Simulation summary

* KBrI6 (space group R-3m): HSE06 hybrid DFT (remark: doubtful) median of the optical transition energies 3.602 eV
* hexagonal krypton (Kr) (space group P6₃/mmc), at 1.5 GPa: HSE06+D3 lattice parameter a 3.838 Å, length of lattice vector c 6.268 Å, D_calc 3.480 g/cm3, average nearest-neighbor distance 3.838 Å, minimum first-shell distance around Kr 3.838 Å, distance from Kr to its farthest first-shell neighbor 3.838 Å; vs measured: Kr (P63/mmc): a = 4 Å (film, 26 K); Kr (fcc, Fm-3m) at ambient pressure: density 3.093 g/cm³ (0 K)
* tetragonal Cs₂TiCl₄IBr (space group I4mm): DFT (PBEsol) atomic volume 32.2 Å³ per atom
* trigonal U₄ReOsAl₆ (space group P-3m1), +3% uniaxial strain along [0001]: MS-B86bl total magnetic moment per atom 0.73 μ_B/atom
* Fe3PtNi4 (space group C2/m), -1.5% biaxial strain in the (010) plane: EAM (force field) energy relative to the unstrained structure 2.486 meV per atom, average in-plane normal stress (+ tensile, − compressive) -2.473 GPa
* tetragonal RbNa₂ReO₄ (space group I-4): HSE06+BSE Eb^exc of the direct-exciton ground state 2.620 eV, lowest bright exciton energy 2.321 eV
* rhombohedral KYIn₂Cl₆ (space group R3): DFT (PBEsol) (remark: doubtful) effective mass of electrons 1.08 mₑ
* TiSi3O8 (space group P2/m), +1.5% biaxial strain in the (001) plane: optB86b-vdW calculated minimum direct band gap 1.183 eV
* orthorhombic copper zinc tin sulfide (Cu₂ZnSnS₄) (space group Pmn2₁), at 12 GPa: GAM atomic volume 18.3 Å³ per atom; vs measured: Cu2ZnSnS4 (I-4) at ambient pressure: volume 20.02 Å³/atom (293 K, diffraction)
* orthorhombic Ge₂N₂O (space group Cmc2₁), -1% uniaxial strain along [010]: mBJ hole effective mass mh* harmonically averaged over directions 1.808 mₑ
* orthorhombic Rh₅Ni (space group Cmmm): BEEF-vdW ΔEf 0.03 eV/atom
* monoclinic MgHgZnCdS₄ (space group Cm): HSE06 hybrid DFT calculated minimum direct band gap 2.089 eV, hole effective mass mh* harmonically averaged over directions 0.414 mₑ
* tetragonal YFe₂GeP (space group I4mm), +2.4% uniaxial strain along [110], other dimensions held: PBEsol+DMFT long-time d-shell moment in the paramagnet (maximum over sites) 0.212 μB, max. d-shell μ_inst 1.711 μB, quasiparticle mass enhancement 1.317
* rhombohedral Ga₅N₄As (space group R3m): GFN1-xTB (tight binding) atomic volume 15.0 Å³ per atom
* monoclinic Cd₃HgTe₄ (space group Pc): HSE06 hybrid DFT ΔEf -0.51 eV/atom
* rhombohedral Zn₃InAlS₆ (space group R3), on the lattice of Zn3InAlSe6: DFT-LDA effective mass of electrons 0.20 mₑ